DFT results

O8SiSn6 (space group F-43m, #216) by DFT-HSE06 => volume 18.6 Å³/atom [experiment: O8SiSn6 (P63mc): volume = 18.77 Å³/atom (diffraction)]
CdGa4SSb4 (space group R3m, #160) by r2SCAN+rVV10 => volume 27.8 Å³/atom
Ca2AlGe2 (space group Ibam) by DFT-r2SCAN => volume 25.0 Å³/atom
CuPd7Sb16Sm8 (space group I-4m2, #119), treated as non-magnetic by DFT-r2SCAN => volume 24.1 Å³/atom
GePtSe (space group Pca2_1, #29) by r2SCAN+rVV10 => volume 18.4 Å³/atom [experiment: volume = 18.24 Å³/atom (diffraction)]
Au2La4O (space group Cmce, #64) by DFT-r2SCAN => volume 27.2 Å³/atom
AgInMo2O8 (space group C2/c, #15) by DFT-HSE06 => volume 16.7 Å³/atom
Co2NbSi (space group Fm-3m, #225) by DFT-r2SCAN => volume 12.6 Å³/atom
SbAs3Se6 (space group P21) by r2SCAN+rVV10 => volume 26.9 Å³/atom
L21 AlPd2Ti by DFT-r2SCAN => volume 15.0 Å³/atom
Ni3O4 (space group Cmmm, #65) by r2SCAN+U+rVV10 => volume 9.8 Å³/atom
MnSi31B16P16 (space group C2) by DFT-r2SCAN => volume 15.2 Å³/atom
Hf2N4Th (space group Pnma, #62) by DFT-r2SCAN => volume 13.2 Å³/atom
Rb4BaI6 (space group R-3c) by r2SCAN+rVV10 => volume 47.9 Å³/atom
Ga2Rh5Si (space group Pbam, #55) by DFT-r2SCAN => volume 13.5 Å³/atom
double perovskite AgAlBr6Cs2 by HSEsol => volume 30.3 Å³/atom
Sr3Sc2O6 (space group R-3c) by r2SCAN+rVV10 => volume 14.1 Å³/atom
InRe4C14O14I3 (space group P-1) by r2SCAN+rVV10 => volume 20.5 Å³/atom [experiment: InRe4C14O14I3 (C2/c): volume = 19.34 Å³/atom (diffraction)]
Cu3Se2 (space group P-421m) by DFT-r2SCAN => volume 17.3 Å³/atom [experiment: volume = 17.54 Å³/atom (diffraction)]
InY2 (space group P6_3/mmc, #194) by DFT-r2SCAN => volume 28.4 Å³/atom [experiment: volume = 28.26 Å³/atom (diffraction)]
Ge2Pt (space group Pnnm, #58) by r2SCAN+rVV10 => volume 17.5 Å³/atom [experiment: volume = 17.39 Å³/atom (diffraction)]
AlCMn3 (space group Pm-3m, #221) by DFT-r2SCAN => volume 12.4 Å³/atom
I3La3Pb (space group I4_132, #214) by DFT-r2SCAN => volume 39.8 Å³/atom [experiment: volume = 37.55 Å³/atom (293 K, diffraction)]
C4Nb3Sc (space group Cmmm, #65) by DFT-r2SCAN => volume 11.4 Å³/atom